When HfVO4 (C2/m) is calculated with r2SCAN+DMFT at 600 K, paramagnetic, the largest equal-time local moment along one axis in DMFT is 1.54 Bohr magnetons and the largest long-lived local moment along one axis in paramagnetic DMFT is 1.00 Bohr magnetons.

When SrMn7O12 (Im-3) is calculated with PBEsol+DMFT at 600 K, paramagnetic, the largest equal-time local moment along one axis in DMFT is 4.03 Bohr magnetons, the largest long-lived local moment along one axis in paramagnetic DMFT is 3.95 Bohr magnetons and the paramagnetic DMFT band gap is 0.0 eV.

When Cu2CoSiO5 (C2/m) is calculated with r2SCAN+DMFT at 600 K, paramagnetic, the largest equal-time local moment along one axis in DMFT is 2.90 Bohr magnetons, the largest long-lived local moment along one axis in paramagnetic DMFT is 2.88 Bohr magnetons and the paramagnetic DFT+DMFT gap is 3.38 eV.

When ZrVO4 (P2/c) is calculated with PBEsol+DMFT at 600 K, paramagnetic, the largest equal-time local moment along one axis in DMFT is 1.54 Bohr magnetons, the largest long-lived local moment along one axis in paramagnetic DMFT is 0.99 Bohr magnetons and the paramagnetic DFT+DMFT gap is 0.56 eV.

When Ba2CoSi2O7 (C2/c) is calculated with PBEsol+DMFT at 600 K, paramagnetic, the largest equal-time local moment along one axis in DMFT is 2.89 Bohr magnetons, the largest long-lived local moment along one axis in paramagnetic DMFT is 2.90 Bohr magnetons and the paramagnetic DFT+DMFT gap is 4.83 eV.

When rhombohedral Mg₂Sc₃CrS₈ (magnesium scandium chromium sulfide) (R-3m) is calculated with r2SCAN+DMFT at 600 K, paramagnetic, the largest equal-time local moment along one axis in DMFT is 3.29 Bohr magnetons, the largest long-lived local moment along one axis in paramagnetic DMFT is 3.09 Bohr magnetons and the paramagnetic DFT+DMFT gap is 1.97 eV.

When trigonal Mg₂MnF₆ (magnesium manganese fluoride) (P-31m) is calculated with r2SCAN+DMFT at 600 K, paramagnetic, the largest equal-time local moment along one axis in DMFT is 4.94 Bohr magnetons, the largest long-lived local moment along one axis in paramagnetic DMFT is 4.93 Bohr magnetons and the paramagnetic DFT+DMFT gap is 7.2 eV.

When monoclinic CaCrF₅ (calcium chromium fluoride) (C2/c) is calculated with PBEsol+DMFT at 600 K, paramagnetic, the largest equal-time local moment along one axis in DMFT is 3.01 Bohr magnetons, the largest long-lived local moment along one axis in paramagnetic DMFT is 2.93 Bohr magnetons and the paramagnetic DFT+DMFT gap is 4.1 eV.

When tetragonal Ta₂VO₆ (tantalum vanadium oxide) (P4₂/mnm) is calculated with r2SCAN+DMFT at 600 K, paramagnetic, the largest equal-time local moment along one axis in DMFT is 2.99 Bohr magnetons, the largest long-lived local moment along one axis in paramagnetic DMFT is 2.90 Bohr magnetons and the paramagnetic DFT+DMFT gap is 2.4 eV.

We ran r2SCAN+DMFT at 600 K, paramagnetic on orthorhombic Cu₂MoO₄ (copper molybdenum oxide) (Fddd) and found that its largest equal-time local moment along one axis in DMFT is 1.58 Bohr magnetons and its largest long-lived local moment along one axis in paramagnetic DMFT is 0.00 Bohr magnetons.

When tetragonal TlBa₂Cr₂F₁₁ (thallium barium chromium fluoride) (I4/mmm) is calculated with r2SCAN+DMFT at 600 K, paramagnetic, the largest equal-time local moment along one axis in DMFT is 3.00 Bohr magnetons, the largest long-lived local moment along one axis in paramagnetic DMFT is 2.92 Bohr magnetons and the paramagnetic DFT+DMFT gap is 4.72 eV.

When tetragonal CaV₄O₉ (calcium vanadium oxide) (P4/n) is calculated with r2SCAN+DMFT at 600 K, paramagnetic, the largest equal-time local moment along one axis in DMFT is 1.58 Bohr magnetons, the largest long-lived local moment along one axis in paramagnetic DMFT is 1.01 Bohr magnetons and the paramagnetic DFT+DMFT gap is 1.6 eV.

When triclinic Pd(AsF₆)₂ (P-1) is calculated with PBEsol+DMFT at 600 K, paramagnetic, the largest equal-time local moment along one axis in DMFT is 1.90 Bohr magnetons, the largest long-lived local moment along one axis in paramagnetic DMFT is 1.86 Bohr magnetons and the paramagnetic DFT+DMFT gap is 4.16 eV.

When manganocolumbite (MnNb₂O₆) is calculated with r2SCAN+DMFT at 600 K, paramagnetic, the largest equal-time local moment along one axis in DMFT is 4.79 Bohr magnetons, the largest long-lived local moment along one axis in paramagnetic DMFT is 4.76 Bohr magnetons and the paramagnetic DFT+DMFT gap is 2.23 eV.

We ran r2SCAN+DMFT at 600 K, paramagnetic on tetragonal MnGa₂S₄ (manganese gallium sulfide) (I-4) and found that its largest equal-time local moment along one axis in DMFT is 4.77 Bohr magnetons, its largest long-lived local moment along one axis in paramagnetic DMFT is 4.74 Bohr magnetons and its paramagnetic DFT+DMFT gap is 2.97 eV. Measurements on it find a band gap of 3.47 eV (single crystal, in the basal plane, spectroscopic ellipsometry).

When La2ZnNiO6 (R-3) is calculated with r2SCAN+DMFT at 600 K, paramagnetic, the largest equal-time local moment along one axis in DMFT is 1.17 Bohr magnetons, the largest long-lived local moment along one axis in paramagnetic DMFT is 0.00 Bohr magnetons and the paramagnetic DFT+DMFT gap is 1.47 eV.